1. ordered Mo0.25W0.75 in #71, +2% biaxial strain in the (010) plane: HSE06 hybrid DFT theoretical band gap E_g 0.00 eV
2. Zn2Pb2SnS5 in R3m: HSE06 hybrid DFT theoretical band gap E_g 0.33 eV
3. Sr2MgZnN in #123: DFT-LDA theoretical band gap E_g 0.00 eV
4. ZrRhPt in #194, on the lattice of TiRhPt: HSE06 hybrid DFT theoretical band gap E_g 0.00 eV
5. GaAl2BSb4 in #160: DFT-LDA theoretical band gap E_g 0.00 eV
6. Rb3Cr3Se5S in Cm: r2SCAN meta-GGA theoretical band gap E_g 1.37 eV
7. Sr3GeO in #74: mTASK theoretical band gap E_g 1.16 eV
8. Sr2CuAl in #160: HSE06 hybrid DFT theoretical band gap E_g 0.00 eV
9. CsK2RbAu2P2 in #6: r2SCAN meta-GGA theoretical band gap E_g 1.18 eV
10. NbTa2Mo3 in #38: HISS theoretical band gap E_g 0.00 eV
11. HfZrPtSe6 in #156: optPBE-vdW theoretical band gap E_g 0.24 eV
12. Zn2OS in #122, -2.4% biaxial strain in the (100) plane: HSE06 hybrid DFT theoretical band gap E_g 2.58 eV [experiment: ZnO0.5S0.5 (alloy): band gap 2.6 eV (film)]
13. HfVSi2O7 in #5, at 4.5 GPa: HSE06 hybrid DFT theoretical band gap E_g 3.28 eV
14. ZrS2 in #186: rSCAN theoretical band gap E_g 1.43 eV [experiment: ZrS2 (phase not stated): band gap 1.68 eV (indirect)]
15. Hf2Mo in #63: HSE12 theoretical band gap E_g 0.00 eV
16. Sn4PbS2Se3 in #44: vdW-DF-cx theoretical band gap E_g 0.00 eV
17. Zr2MoAu in #225: HSE12s theoretical band gap E_g 0.00 eV
18. CaMgPtGe2 in I-4m2: DFT (PBEsol) theoretical band gap E_g 0.00 eV
19. LaCuGa2 in #166: LAK theoretical band gap E_g 0.00 eV
20. Hf5Ni in #123, on the lattice of Hf5Pd: r2SCAN meta-GGA theoretical band gap E_g 0.00 eV
21. Zr2AuAg in #25: HSE12s+SOC theoretical band gap E_g 0.00 eV
22. NbZr2C in #63: HSEsol theoretical band gap E_g 0.00 eV
23. InAl5PAs5 in #25: N12 theoretical band gap E_g 1.36 eV
24. Ca3Mg4Ag2La3 in #44: HISS theoretical band gap E_g 0.00 eV
25. tetragonal YNbO4: LAK theoretical band gap E_g 4.43 eV [experiment: YNbO4 (C2/c): optical gap 4.3 eV (luminescence excitation spectrum)]
26. HfSH2 in #31, on the lattice of HfSeH2: MVS theoretical band gap E_g 0.69 eV
27. NaCl-type InTe, -2% uniaxial strain along [111]: HISS theoretical band gap E_g 0.00 eV [experiment: unstrained InTe (tetragonal TlSe-type, I4/mcm): band gap 0.4 eV (77 K, scanning tunnelling spectroscopy)]
28. MnGa2O4 in I-4: HSE06 hybrid DFT theoretical band gap E_g 2.74 eV
29. Sc2GaP in #63, +1% biaxial strain in the (001) plane, other dimensions held: HSE06 hybrid DFT theoretical band gap E_g 0.00 eV
30. IrPdCuGa in F-43m, +2% biaxial strain in the (001) plane: HSEsol+SOC theoretical band gap E_g 0.00 eV
31. GeH4 in C2/c, at 8 GPa: rMGGAC theoretical band gap E_g 4.34 eV
32. LiSnAs in #166, -3% biaxial strain in the (10-10) plane, other dimensions held: HSE06 hybrid DFT theoretical band gap E_g 0.00 eV